Computed values

We ran LDA on CrMo$_{4}$ [I4/m, #87] and found that its calculated band gap is 0.0 eV.

When AgAu$_{4}$Sn$_{3}$Sr$_{2}$ [P$\bar{4}$m2, #115] ((001) plane strained biaxially by -1%) is calculated with HSE06, the calculated band gap is 0.0 eV.

When BiOSbTe$_{2}$ [Cmc2$_{1}$, #36] is calculated with PBEsol, the calculated band gap is 0.1 eV.

When unstrained MgNa4Se6Si2 (C2) is measured, the band gap is 2.85 eV (UV-vis-NIR diffuse reflectance). When MgNa$_{4}$Se$_{6}$Si$_{2}$ [C2, #5] (-1% axial strain in the [100] direction) is calculated with MS1, the calculated band gap is 3.5 eV.

When In2B2Al3Sb7 [R3m] is calculated with TM, the calculated band gap is 0.0 eV.

When Au$_{2}$O$_{5}$Ru [I4mm, #107] is calculated with r2SCAN+rVV10, the calculated band gap is 0.0 eV.

When Rb3TaTe4 [I-43m] is calculated with PBEsol, the calculated band gap is 1.3 eV.

When NbSSe$_{5}$Ti$_{2}$ [P3m1, #156] ((0001) plane strained biaxially by +3%, remaining dimensions unchanged) is calculated with r2SCAN+rVV10, the calculated band gap is 0.0 eV.

When GaPd$_{5}$Sn [P4/mmm, #123] is calculated with PBEsol, the calculated band gap is 0.0 eV.

When ordered Ga$_{0.875}$Al$_{0.125}$Te$_{0.25}$Se$_{0.75}$ [P3m1, #156] (at p = 6 GPa) is calculated with r2SCAN0, the calculated band gap is 1.8 eV.

When CSn$_{7}$ [Pm, #6] is calculated with HSE06, the calculated band gap is 0.0 eV.

We ran HSE06+D3(BJ) on Pt$_{2}$Se$_{10}$Sn$_{2}$Ta [P$\bar{3}$m1, #164] (-0.8% axial strain in the [1$\bar{1}$00] direction) and found that its calculated band gap is 0.0 eV.